Computed values

Within MACE-MPA-0 (machine-learned potential), Co4 Ni1 Ru5 (No. 123) (remark: without LO-TO splitting) is found to have a top zone-centre optical mode of 212 cm-1. Hf1 O8 Ti1 Zr2 (No. 12) was studied in DFT (PBEsol) (remark: without LO-TO splitting), where its top zone-centre optical mode equals 786 cm-1. SnGeSiO6 (P2) was studied in rigid-ion Morse (force field) (remark: without LO-TO splitting), where its top zone-centre optical mode equals 1050 cm-1. Mg1 Pb2 S2 Se1 (No. 164) was studied in PET-OMat-S (machine-learned potential) (remark: without LO-TO splitting), where its top zone-centre optical mode equals 237 cm-1. As1 B1 In1 P1 (No. 160) was studied in PET-OMat-S (machine-learned potential) (remark: without LO-TO splitting), where its top zone-centre optical mode equals 692 cm-1. Within GFN1-xTB (tight binding), Mo1 Nb1 S2 Se2 (No. 187) (remark: without LO-TO splitting) is found to have a top zone-centre optical mode of 380 cm-1. Within revTPSS, rock-salt titanium carbide (external pressure of 6 GPa) (remark: without LO-TO splitting) is found to have a top zone-centre optical mode of 577 cm-1. wurtzite beryllium selenide (+3% biaxial strain parallel to (0001)) was studied in DFT (PBEsol) (remark: without LO-TO splitting), where its top zone-centre optical mode equals 545 cm-1. Experiment gives BeSe (F-43m) a highest zone-centre phonon of 501 cm⁻¹ (film, Raman scattering). CrMoN2 (P-3m1) was studied in revPBE (remark: without LO-TO splitting), where its top zone-centre optical mode equals 619 cm-1. Ge1 Mg2 O6 Sn1 (No. 146) was studied in rigid-ion Morse (force field) (remark: without LO-TO splitting), where its top zone-centre optical mode equals 805 cm-1. Within DFT-LDA, B3 aluminum antimonide (remark: without LO-TO splitting) is found to have a top zone-centre optical mode of 322 cm-1. Measurements on it find a highest zone-centre phonon of 319 cm⁻¹ (infrared reststrahlen reflectivity). Within PET-OMat-S (machine-learned potential), Co1 Ni3 Si2 (No. 164) (remark: without LO-TO splitting) is found to have a top zone-centre optical mode of 397 cm-1.